Simulation summary

Crystal	Symmetry	Functional	Result	lab value
B2 NiSi	Pm-3m	r2SCAN meta-GGA	unscreened plasma energy of the conduction electrons 5.89 eV; lowest plasmon frequency 21.98 eV; −ε′/ε″ (633 nm) 0.77; solar energy absorption of an opaque layer 34 %; visible light transmittance of a 10 nm film 26 %; avg. Im ε_inter for λ from 800 to 2500 nm 42	NiSi (Pnma): plasma energy 3.8 eV (Drude fit to optical constants)
monoclinic Sn₂BaF₆	C2/c	r2SCAN meta-GGA	stiffness coefficient c44 10.6 GPa; stiffness coefficient c55 16.0 GPa; stiffness coefficient c66 17.2 GPa; stiffness coefficient c15 5.8 GPa; stiffness coefficient c25 -5.8 GPa; stiffness coefficient c35 9.9 GPa	-
NaEuAsS4	Ama2	r2SCAN meta-GGA	main component V_zz of the EFG tensor at Na -0.96 ×10²¹ V/m²; asymmetry parameter of the electric field gradient at Na 0.09; absolute value of the nuclear quadrupole coupling constant of sodium 2.42 MHz; Na NQR frequency ν_NQR (highest line) 1.21 MHz; main component V_zz of the EFG tensor at Eu -11.6 ×10²¹ V/m²; asymmetry parameter of the electric field gradient at Eu 0.16	-
tetragonal Bi₂CuSr	P4/nmm	r2SCAN+rVV10	wavelength of the dip in reflectivity 520 nm; dip reflectivity R_dip 23 %	-